According to PET-OMat-S (machine-learned potential), B4N3Sb (space group No. 8) has a formation energy per atom of -0.33 eV atom⁻¹.

According to PBEsol, the Co-Ru compound CoRu (space group No. 166) (on the lattice of CoFe) has a Fermi velocity averaged over the Fermi surface of 4.695 10⁵ m/s and a largest local magnetic moment (spin contribution) of 0.000 μB.

At the PBEsol level, rock-salt InP (space group No. 225) shows a crystal density of 5.959 g/cm³, an average nearest-neighbor distance of 2.728 Å, a unit cell dimension a of 5.457 Å and an avg. NN distance at the P site (6 neighbors) of 2.728 Å. Measurements on InP (cubic, F-43m) find a density of 4.79 g/cm³.

At the PBE level, Ba3TaPb2O9 (barium tantalum lead oxide) (space group No. 123) shows a formation energy per atom of -2.15 eV atom⁻¹.

According to GFN1-xTB (tight binding), 2H-SiC (space group No. 186) (-1% uniaxial strain along [11-20]) has an E(ε) − E(0) of 1.259 meV per atom and a longitudinal stress in uniaxial tension (+) or compression (−) of -3.560 GPa.

According to SevenNet-l3i5 (machine-learned potential), Bi3AlO6 (bismuth aluminum oxide) (space group No. 146) has a lowest zone-center optical phonon frequency (negative if imaginary) of 73.08 cm-1.

According to LDA, HfTa3Si4 (hafnium tantalum silicide) (space group No. 25) has a crystal density of 10.97 g/cm³, an average nearest-neighbor distance of 2.644 Å, a unit cell dimension a of 3.277 Å, a cell parameter along the b axis of 7.989 Å, a lattice parameter c of 4.821 Å and an avg. NN distance at the Hf site (10 neighbors) of 2.786 Å.

At the LDA level, α-cristobalite-like CO2 (space group No. 92) (-3.6% biaxial strain in the (001) plane, other dimensions held) shows a hole effective mass (harmonic mean over directions) of 1.359 mₑ.

At the PET-OMat-S (machine-learned potential) level, the Ni-Cu-Sn compound Ni3Cu3Sn2 (space group No. 25) shows a volume of 13.6 Å^3/atom.

At the CHGNet 0.3.0+D3(BJ) (machine-learned potential) level, Co2GeSi (space group No. 4) (-1% uniaxial strain along [100]) shows an E(ε) − E(0) of 0.331 meV per atom and a longitudinal stress in uniaxial tension (+) or compression (−) of -0.995 GPa.

At the PET-OMAD-S+D3(BJ) (machine-learned potential) level, beta-SbO2 (space group C2/c) (remark: without LO-TO splitting) shows a highest Γ-point phonon frequency of 754 cm-1.

At the WC level, an isolated sheet of TlI (thallium iodide) shows an electron band mass of 0.28 mₑ.

At the PBEsol level, In2Ga2P3As (space group No. 25) (-2% uniaxial strain along [100]) shows an electron band mass of 0.06 mₑ.

At the RPBE level, C15 MgCu2 (at 15 GPa) (remark: without LO-TO splitting) shows a highest Γ-point phonon frequency of 389 cm-1.

At the PBEsol level, wurtzite ZnS shows a lowest zone-center optical phonon frequency (negative if imaginary) of 65.11 cm-1 and a direction-averaged optical dielectric constant of 5.991. Experiment gives ZnS (phase not stated) an electronic permittivity of 5.

According to PBEsol, β-Y2Si2O7 (space group C2/m) has a volume of 12.9 Å^3/atom. In the lab, Y2Si2O7 (C2/m) shows a volume of 12.91 Å³/atom (100 K, diffraction).